DFT results

Within DFT (PBEsol), KLiTlTaSe4 in No. 23 is found to have a shear sound speed (polycrystalline) of 1.308 km s⁻¹ and an elastic Debye temperature θD of 145.6 K.

Within DFT (PBEsol), RbMgAuSe2 in No. 13 (remark: doubtful: it relaxed to a cell whose proportions differ from the given one's by over 8%) is found to have a shear sound speed (polycrystalline) of 1.145 km s⁻¹ and an elastic Debye temperature θD of 127.1 K.

Sn4PbSeTe4 in No. 8 was studied in PET-OMat-S (machine-learned potential), where its shear sound speed (polycrystalline) equals 1.475 km s⁻¹ and its elastic Debye temperature θD equals 153.1 K. Experiment gives Pb0.2Sn0.8Se0.2Te0.8 (alloy, Fm-3m) a Debye temperature of 190.5 K (from elastic constants, from measured sound speeds).

Within DFT (PBEsol), SnPbGeTe3 in No. 9 is found to have a shear sound speed (polycrystalline) of 1.822 km s⁻¹ and an elastic Debye temperature θD of 192.5 K.

Within hybrid DFT (HSE06), Cs2LiIrCl6 in No. 225 is found to have a shear sound speed (polycrystalline) of 1.381 km s⁻¹ and an elastic Debye temperature θD of 155.0 K.

Within hybrid DFT (HSE06), ordered Ba2.5Ca0.5GaO in No. 139 is found to have a shear sound speed (polycrystalline) of 2.095 km s⁻¹ and an elastic Debye temperature θD of 221.2 K.

LiAg2Ga3O6 in C2/m was studied in DFT (r2SCAN), where its shear sound speed (polycrystalline) equals 2.614 km s⁻¹ and its elastic Debye temperature θD equals 387.0 K.

Ag2ZnGa in Cmmm was studied in DFT (PBEsol), where its shear sound speed (polycrystalline) equals 1.376 km s⁻¹ and its elastic Debye temperature θD equals 185.3 K.

ordered Mo2.5W0.5Co in No. 115 was studied in EAM (force field), where its shear sound speed (polycrystalline) equals 3.064 km s⁻¹ and its elastic Debye temperature θD equals 410.6 K.

ordered KAuI0.5Cl1.5 in No. 8 was studied in DFT (PBEsol), where its shear sound speed (polycrystalline) equals 0.725 km s⁻¹ and its elastic Debye temperature θD equals 73.01 K.

BaPbTi3O8 in No. 8 was studied in DFT (PBEsol), where its shear sound speed (polycrystalline) equals 2.651 km s⁻¹ and its elastic Debye temperature θD equals 365.5 K.

Ga7P4As3 in No. 160 was studied in DFT (PBEsol), where its shear sound speed (polycrystalline) equals 3.220 km s⁻¹ and its elastic Debye temperature θD equals 384.3 K.

Within MACE-MPA-0 (machine-learned potential), Pd3AgAu2O6 in P2/m is found to have a shear sound speed (polycrystalline) of 1.822 km s⁻¹ and an elastic Debye temperature θD of 254.4 K.

Within DFT (r2SCAN), InAl2P2N in No. 44 is found to have a shear sound speed (polycrystalline) of 3.863 km s⁻¹ and an elastic Debye temperature θD of 486.3 K.

Within DFT (PBEsol), Cu6SnWSe7S in No. 160 is found to have a shear sound speed (polycrystalline) of 1.895 km s⁻¹ and an elastic Debye temperature θD of 227.8 K.

Ga3PNSb in No. 8 was studied in DFT (PBEsol), where its shear sound speed (polycrystalline) equals 2.461 km s⁻¹ and its elastic Debye temperature θD equals 305.4 K.